Calculated properties

Compound, Symmetry, Case, Functional, Remark, Atomic volume [A^3/atom], measured
wurtzite ZnSe, P63mc, +1.5% biaxial strain in the (0001) plane, PBE, -, 24.1, unstrained ZnSe (P63mc): volume 22.39 Å³/atom (diffraction)
K2CoTiO4, Pmm2, at 8 GPa, PBEsol, -, 11.1, -
Fe₄PtNi₃, "Cmmm, orthorhombic", -, PBE, -, 12.0, -
C15 ZrMo₂, -, +1.6% biaxial strain in the (001) plane, EAM (force field), -, 18.4, unstrained ZrMo2 (Fd-3m): volume 17.92 Å³/atom (diffraction)
Al₂GeSiO₇, "Cm, monoclinic", +0.5% biaxial strain in the (001) plane, PBE, -, 10.8, -
Pb₂SnTiO₆, "P4/mmm, tetragonal", -, PBE, -, 13.3, -
MnFeCo6, P4/mmm, -0.8% uniaxial strain along [110], MEAM (force field), -, 11.2, -
hcp Mn, "P6₃/mmc, hexagonal", -, MEAM (force field), -, 12.5, "Mn (I-43m): volume 12.21 Å³/atom (298 K, diffraction)"
PtNi₃GeSi₃, "Pm, monoclinic", +3% uniaxial strain along [100], PBEsol, -, 13.0, -
Sr₂TiMnO₆, "P4/mmm, tetragonal", -0.8% biaxial strain in the (001) plane, SevenNet-l3i5 (machine-learned potential), not the ground state, 11.8, -
WVSb₂, "P6̄m2, hexagonal", -, MACE-MPA-0 (machine-learned potential), doubtful: it relaxed to a cell whose proportions differ from the given one's by over 8%, 19.3, -
TaCr₃VN₅, "Cm, monoclinic", +2.4% uniaxial strain along [010], SCAN, -, 8.8, -